DFT results

monoclinic WMo₂S₆ (#8), nanosheet, 2 layers by PBE (remark: doubtful) => EA 3.94 eV
PbCd5Se5Te (Cm) by HSE06@PBE => computed band gap E_g 1.74 eV
Mo2Se3Te (P3m1), neutral Mo vacancy (next to 3 Se and 3 Te), 24-atom cell by vdW-DF-cx (remark: doubtful: the moment doesn't fit the electron count, so bands are partly filled on this k-mesh) => total magnetization of the cell 0.750 μ_B, maximum site-projected spin moment 0.104 μ_B
Fe₃Pt, film, in (111) orientation,, about 9 Å thick, with Os for the outermost Fe by r2SCAN => net spin moment 1.16 Bohr magnetons per atom
Pb3HfZrTiO9 (P3m1) by PBEsol (remark: doubtful) => conduction-band effective mass 0.39 m₀
tetragonal HfZr₂TiO₈ (#82), V_Zr⁰ (4-fold site), 24-atom cell by AM05 => computed largest energy gap near the Fermi level 2.866 eV, computed E_gap (HOMO-LUMO) 0.285 eV
NiFe, film, in (001) orientation,, about 8 Å thick ({311} on the underlying cubic axes) by r2SCAN => computed band gap E_g 0.00 eV
monoclinic ordered MoS₁.₅Se₀.₅ (#12), nanosheet, 2 layers by PBE0@PBE => computed band gap E_g 2.43 eV [observed: MoS1.5Se0.5 (alloy, P63/mmc): optical gap 1.79 eV (1 layer, photoluminescence)]
rhombohedral Y₂GeI₂ (#166), nanosheet, 3 layers by PBE+D3(BJ) => ionization potential (IP) 4.48 eV
tetragonal La (lanthanum) (#139), Y_La, 1 in 36 by PET-OMAD-S (machine-learned potential) (remark: doubtful: it relaxed to a cell whose proportions differ from the given one's by over 8%) => substitution energy -0.77 eV
rhombohedral Pt₄BiSb₇ (#146) by PET-OMat-S (machine-learned potential) => bulk modulus B_0 101 GPa
monoclinic ordered Zr₀.₂₅Ti₀.₇₅O₂ (#6), Oᵢ⁰, 24-atom cell, from the pure elements by PBEsol => E_form 0.62 eV
In4GaP5 (Cm), neutral In-on-P antisite (site 1 of 5), 30-atom cell, from the pure elements by r²SCAN+D4 (remark: doubtful: it includes the strain energy of another functional's geometry) => E_form 3.03 eV
alpha-tungsten(VI) oxide (1 0 0) surface (#130), 10.5 Å film by r2SCAN => computed minimum direct band gap 1.753 eV [observed: bulk WO3 (P21/c): smallest direct gap 3.5 eV (direct optical gap, photoelectrochemical)]
orthorhombic AgCuCd (#74) by SCAN => electronic density of states near the Fermi level (within about 0.4 eV) 0.327 states/eV per atom
monoclinic W₃GeSi₅ (0 1 0) surface (#8), 6.8 Å film by PBE => workfunction 4.20 eV
rhombohedral SnBiSbTe₄ (#160), nanosheet, 2 layers by LDA (remark: doubtful) => ionization potential (IP) 4.96 eV
rocksalt rubidium bromide (0 0 1) surface, 6.8 Å film by HSE06 => computed minimum direct band gap 5.341 eV [observed: bulk RbBr (rock salt, Fm-3m): band gap 7.2 eV (mostly low-temperature values)]
bcc tungsten by PBE => lattice parameter a 3.186 Å, ρ 18.88 g/cm^3, average nearest-neighbor distance 2.759 Å, average distance from W to its 8 nearest neighbors 2.759 Å [observed: a = 3.165 Å (powder, X-ray diffraction standard value), density 19 g/cm³ (fibre or wire)]
tetragonal CaF₂ (calcium fluoride) (#139), Cuᵢ⁰, under +1% of biaxial strain in the (001) plane, 24-atom cell, Ca-rich by WC (remark: doubtful: it includes the strain energy of another functional's geometry) => E_form 4.89 eV
tetragonal ordered Si₀.₅Ge₀.₂₅Sn₀.₂₅ (#115), Si_Ge⁰, 32-atom cell, from the pure elements by AM05 (remark: doubtful: it includes the strain energy of another functional's geometry) => E_form 0.06 eV
orthorhombic Ti₂CN (#59) by PBEsol => volume per atom 9.6 Å3/atom
monoclinic InGa₃AlAs₅ (#8), V_Ga⁰ (site 3 of 3), 30-atom cell by PBE => average displacement of first-nearest-neighbor atoms away from the defect site -0.171 Å, maximum atomic displacement in the host lattice 0.188 Å
trigonal PtCuSn₂ (112̄0) surface (#164), 8.2 Å film by PBEsol => electronic density of states near the Fermi level (within about 0.2 eV) 0.541 states/eV per atom